{"compound": "tetragonal SrSnO3", "method": "PBEsol+U", "atomic volume [Å^3/atom]": 13, "measured": "SrSnO3 (Pnma): volume 13.07 Å³/atom (diffraction)"}
{"compound": "CdHgTe2", "space_group": "P-4m2", "method": "RPBE", "atomic volume [Å^3/atom]": 38}
{"compound": "W5B2Si", "space_group": "I4/mcm", "method": "DFT (PBEsol)", "atomic volume [Å^3/atom]": 13}
{"compound": "LaBiGa2O6", "space_group": "P4/mmm", "system": "at 5 GPa", "method": "DFT (PBE)", "atomic volume [Å^3/atom]": 12}
{"compound": "CaMgZn4As4", "space_group": "P2/m", "system": "-1.2% biaxial strain in the (001) plane", "method": "PET-OMAD-S (machine-learned potential)", "atomic volume [Å^3/atom]": 19}
{"compound": "Li3In", "space_group": "Fm-3m", "system": "+1.5% uniaxial strain along [110]", "method": "SevenNet-0 (machine-learned potential)", "atomic volume [Å^3/atom]": 18}
{"compound": "Ba2TiSnO6", "space_group": "Fm-3m", "method": "RPBE", "atomic volume [Å^3/atom]": 14}
{"compound": "Ba2ZrPbO6", "space_group": "P4/mmm", "system": "+1% biaxial strain in the (110) plane", "method": "PET-OMat-S (machine-learned potential)", "atomic volume [Å^3/atom]": 16}